DFT results

Within DFT-LDA, alpha-tungsten monoboride is found to have a bulk modulus of 376 GPa. Experiment gives it a bulk modulus of 381 GPa (powder, radial X-ray diffraction in a diamond anvil cell to 36 GPa).
Within r2SCAN+rVV10, Ag₇Sn in Fm3̄m, no. 225 is found to have a bulk modulus of 106 GPa.
Within r2SCAN meta-GGA, TiWB3 in Cmcm is found to have a bulk modulus of 305 GPa.
BaCe(PO4)2 in C2/m was studied in r2SCAN meta-GGA, where its bulk modulus equals 42 GPa.
Within r2SCAN meta-GGA, tantalum(V) nitride in Cmcm, no. 63 is found to have a bulk modulus of 259 GPa.
ordered In₀.₇₅Al₀.₂₅P in I4̄2m, no. 121 was studied in r2SCAN meta-GGA, where its bulk modulus equals 74 GPa.
Within r2SCAN meta-GGA, Ba₂Ga₂O₅ in Pbca, no. 61 is found to have a bulk modulus of 78 GPa.
Within r2SCAN meta-GGA, BaRh₆B₄ in P6/mmm, no. 191 is found to have a bulk modulus of 187 GPa.
Within r2SCAN+rVV10, ZnAl₂GeN₄ in I4̄2m, no. 121 is found to have a bulk modulus of 203 GPa.
Within r2SCAN meta-GGA, Ca₂ZnSi in Amm2, no. 38 is found to have a bulk modulus of 45 GPa.
Within DFT (PBEsol), Zr₂ZnN in P6₃/mmc, no. 194 is found to have a bulk modulus of 139 GPa.
Within r2SCAN meta-GGA, pre-perovskite lead titanate is found to have a bulk modulus of 68 GPa. Experiment gives PbTiO3 (P4mm) a bulk modulus of 81.56 GPa.